DFT results

Q: What does QSGW give for Li(H2SeO3)(HSeO3) in Pc (on the r2SCAN structure)?
A: The calculated E_g is 8.63 eV.
Experimentally, Li(H2SeO3)(HSeO3) (Pc) has an optical gap of 4.9 eV (single crystal, 293 K, optical absorption edge).

Q: What does RPBE give for rock-salt vanadium(III) nitride in Fm-3m, No. 225?
A: The single-crystal elastic constant C33 is 509 GPa, the single-crystal elastic constant C44 is 122 GPa and the single-crystal elastic constant C66 is 122 GPa.
As measured, VN (cubic, Fm-3m) has a C44 of 138 GPa (epitaxial single-crystal film on MgO(001), 1.2 um thick, SAW velocity directional variation).

Task: estimate the HSE06 result for KBaB5O9 in P21/c, No. 14.
Answer: calculated direct gap E_g^dir 6.71 eV

Q: What does r²SCAN give for Na2ZnSn2S6 in Fdd2, No. 43?
A: The calculated E_g is 2.20 eV.
In the lab, it shows a band gap of 2.71 eV (orthorhombic).

Q: What does rVV10 give for osmium ditelluride in Pa-3, No. 205?
A: The cell length a is 6.561 Å.
Measurements on it find a = 6.382 Å (pyrite type).

Q: What does optB86b-vdW give for LaOs2 in P63/mmc?
A: The cell length a is 5.347 Å and the c is 9.224 Å.
When LaOs2 (P63/mmc) is measured, a = 5.419, c = 9.083 Å (MgZn2 type (C14)).

Task: estimate the r²SCAN0 result for BaZnP2O7 in P-1.
Answer: electronic contribution to the dielectric constant 2.68

Task: estimate the r²SCAN+rVV10 result for Na2B8O13 in P21/c.
Answer: ΔE_f -2.59 eV atom⁻¹
Measurements on it find a formation enthalpy of -1413.2 kcal/mol (298 K).

Q: What does r²SCAN+D3 give for rock-salt RbI in Fm-3m?
A: The longitudinal wave velocity v_l is 2.36 km/s, the transverse sound speed c_T is 1.28 km/s and the θ_Debye is 107 K.
In the lab, RbI (Fm-3m) shows a longitudinal speed of sound of 2.245 km/s (298 K), a transverse speed of sound of 1.16 km/s (B1, polycrystal) and a Debye temperature of 115 K (NaCl type).

Task: estimate the PBEsol, at 300 K with vibrations, on the crystal relaxed again in that result for rock-salt hafnium(IV) carbide.
Answer: cell volume per atom 12.3 A^3/atom

Task: estimate the HSE06 result for 2MC-Sb5O7I.
Answer: calculated E_g 3.70 eV
In the lab, it shows an optical gap of 3.3 eV (2MC, single crystal, 298 K, optical absorption edge).

Task: estimate the PBE0 result for Mg3Al2Si3O12 in Ia-3d (remark: the highest of several).
Answer: LO(Γ) frequency 1064 1/cm

Task: estimate the LDA result for LuCo3 in R-3m, No. 166.
Answer: total magnetic moment per atom 0.31 Bohr magnetons per atom

Task: estimate the r²SCAN+D4 result for K2Ce(PO4)2 in I41/amd, No. 141.
Answer: calculated E_g 1.84 eV
In the lab, K2Ce(PO4)2 (P21/c) shows a band gap of 2.46 eV (optical absorption).

Q: What does r²SCAN+rVV10 give for rutile ZnF2 in P42/mnm?
A: The binding energy per atom relative to free atoms is 3.77 eV atom⁻¹.
As measured, ZnF2 (P42/mnm) has a cohesive energy of 244.8 kcal/mol (298 K, atomization enthalpy).

Q: What does B3LYP give for EuGa2Se4 in Fddd (on the r2SCAN+rVV10 structure)?
A: The calculated direct gap E_g^dir is 2.22 eV.